B3LYP gives B1 CaO a computed lowest direct bandgap of 6.068 eV. Experiment gives it a smallest direct gap of 6.88 eV (NaCl structure, 2 K, at X). GGA-PBEsol predicts that zinc-blende CdS (F-43m) (at 2 GPa) has a computed lowest direct bandgap of 1.070 eV. When CdS (zincblende, F-43m) at ambient pressure is measured, the band gap is 2.4 eV (300 K, direct). PBEsol+D3(BJ) predicts that stishovite (SiO2) has a computed lowest direct bandgap of 5.346 eV. In the lab, SiO2 (P42/mnm) shows an optical gap of 8.75 eV (single crystal, 290 K, optical absorption threshold). HSE06@PBE gives cubic perovskite KTaO3 a computed lowest direct bandgap of 4.535 eV. Measurements on it find a smallest direct gap of 4.15 eV (295 K, spectroscopic ellipsometry). HSE06@PBE gives rock-salt MgSe (Fm-3m) (-1.5% uniaxial strain along [110]) a computed lowest direct bandgap of 3.576 eV. Measurements on unstrained MgSe (zincblende, F-43m) find a band gap of 4.0 eV. GW (G₀W₀@PBEsol) gives zinc-blende AlP (F-43m) (at 0.5 GPa) a computed lowest direct bandgap of 4.158 eV. When AlP (zincblende, F-43m) at ambient pressure is measured, the smallest direct gap is 3.63 eV (at zone centre, extrapolated to 0 K). HSE06@PBE predicts that GaAlN2 (R-3m) (+1.6% uniaxial strain along [0001]) has a computed lowest direct bandgap of 4.067 eV. HSE06@PBE gives Sr2ZnN2 (I4/mmm) a computed lowest direct bandgap of 1.761 eV.